Simulation summary

Compound; Space group; Case; Functional; Remark; Result; measured
RuCu5Ni4Co4; Pm, no. 6; -; r2SCAN; doubtful; average volume per atom 11.2 Å^3/atom; -
RhGa4; P-421c; (101) surface, 7.9 Å film; r2SCAN; -; vacuum work function 3.95 eV; -
Ga2In2N3As (010); Cm, no. 8; film thickness 6.8 Å; HSE06; -; calculated energy gap 1.32 eV; -
double perovskite NiMnSm2O6; -; -; PBEsol; -; "cell length a 5.320 Å; unit-cell edge length b 5.373 Å; c 9.236 Å"; a = 5.356, b = 5.539, c = 7.617 Å (monoclinic double perovskite, 300 K, powder XRD Rietveld, on the paper's own axes)
PdTi2ZrSi4; Pm, no. 6; -; r2SCAN; -; density of states within about 0.4 eV of the Fermi energy 0.456 states/eV per atom; -
GaPt6Ti; P4/mmm, no. 123; Va_Pt^{0} defect (next to 4 Ga and 8 Pt), 32-atom host supercell; r2SCAN; -; "mean outward relaxation of the nearest neighbours around the defect -0.060 Å; maximum host-atom displacement 0.111 Å"; -
CsCl-type AlFe; -; Zn_Fe defect, 1 out of 16; PBEsol+DMFT; -; "maximum long-time d-shell magnetic moment in the paramagnetic phase 0.896 Bohr magnetons; largest instantaneous d-electron local moment 1.816 Bohr magnetons"; -
ordered MgSn0.5Si0.5P2; I-4, no. 82; -; PBEsol; -; average volume per atom 22.7 Å^3/atom; -
CdCu2GeSe3S; Cm, no. 8; -; HSE06; doubtful: it includes the strain energy of another functional's geometry; Cu2CdGeSe4–Cu2CdGeS4 mixing energy (I-42m endmembers as reference) 3.341 meV/atom; -
V2NiF12; P-1, no. 2; Va_F^{0} defect (site 3 of 6), 45-atom host supercell; r2SCAN; -; "total spin magnetic moment of the cell 7 Bohr magnetons; maximum spin magnetic moment on a single atom 1.747 Bohr magnetons"; -
ordered Cs1.5KLi0.5Bi; R-3m, no. 166; -; r2SCAN; -; average volume per atom 44.1 Å^3/atom; -
MnCaF6 (001); Fm-3m, no. 225; film thickness 8.1 Å; HSE06; -; magnetization M 0.38 Bohr magnetons per atom; -
AuPtCaSr (110); F-43m, no. 216; film thickness 10.2 Å; PET-OMAD-S (machine-learned potential); -; γ_surf 0.53 J/m^2; -
CuNi2Ru2Fe; C2, no. 5; -; r2SCAN; "not the ground state; doubtful"; formation enthalpy 0.20 eV per atom; -
Sn3NiPd2Sc3; P-62m, no. 189; Va_Sc^{0} defect, 27-atom host supercell; r²SCAN+SOC; -; density of states within about 0.4 eV of the Fermi energy 0.404 states/eV per atom; -
Ra2HgAs2; P4/mbm; Bi substituting for As, 1 in 12; r2SCAN; -; density of states within about 0.4 eV of the Fermi energy 0.371 states/eV per atom; -
MgBaGe; P4/nmm, no. 129; -; HSE06; -; calculated energy gap 0.00 eV; -
TaSe2H; R3m, no. 160; -; HSE12s; -; calculated energy gap 2.34 eV; -
Sr2PdAg3Sb4; P-4m2; -; N12; -; density of states within about 0.4 eV of the Fermi energy 0.367 states/eV per atom; -
BaZnIn; C2/m; neutral Ba vacancy, 24-atom cell, from the pure elements; PBEsol; -; defect formation energy 2.00 eV; -
Ru2USi2 (100); I4/mmm, no. 139; film thickness 8.2 Å; HSE06; not the ground state; magnetization M 0.55 Bohr magnetons per atom; -
AlBNP (11-20); P3m1, no. 156; film thickness 7.9 Å; r2SCAN; -; ionization potential (IP) 5.34 eV; -
ZnAg2Sr; R3m, no. 160; -; LDA; -; B_0 55 GPa; -
1T-SiTe2; -; Na_Si defect, 1 out of 9; rev-vdW-DF2; -; density of states within about 0.4 eV of the Fermi energy 0.538 states/eV per atom; -
Ni2PdIrSi2; P4mm, no. 99; Bi_Si defect (next to 1 Ir, 4 Ni and 4 Pd), 1 out of 8; r²SCAN+SOC; -; density of states within about 0.4 eV of the Fermi energy 0.360 states/eV per atom; -
Cd4SSe3; C2/m; -; PBEsol; -; density of states within about 0.2 eV of the Fermi energy 0.259 states/eV per atom; -
MgBaS2; -; (001) slab, about 9 Å thick, orientation given in the ordered crystal's axes, with strontium in place of the outermost barium; WC; -; ionization potential (IP) 4.47 eV; -
Ag2CuAl2; R3m; (11-20) surface, 4.3 Å film; r2SCAN; doubtful; density of states within about 0.2 eV of the Fermi energy 0.477 states/eV per atom; -
ordered Ge3.5Si3.5C; Cm, no. 8; H_i^{0} defect, 32-atom host supercell; HSE06; doubtful; "total spin magnetic moment of the cell 0.000 Bohr magnetons; maximum spin magnetic moment on a single atom 0.001 Bohr magnetons"; -
NaLaNiWO6; P21/m; -; HSE06; -; "calculated widest band gap in the vicinity of the Fermi level 4.403 eV; calculated highest occupied to lowest unoccupied eigenvalue gap 4.403 eV; maximum spin magnetic moment on a single atom 1.756 Bohr magnetons"; -
stannite Cu2HgSiTe4; I-42m; Sn substituting for Cu, 1 in 8; MACE-MPA-0 (machine-learned potential); -; substitution energy E_sub 0.99 eV; -
Ga7Te10; R32, no. 155; Mn_Ga defect (site 1 of 3), 1 out of 14; HSE06; -; "calculated widest band gap in the vicinity of the Fermi level 1.274 eV; calculated highest occupied to lowest unoccupied eigenvalue gap 0.000 eV; total spin magnetic moment of the cell 4 Bohr magnetons; maximum spin magnetic moment on a single atom 4.530 Bohr magnetons"; -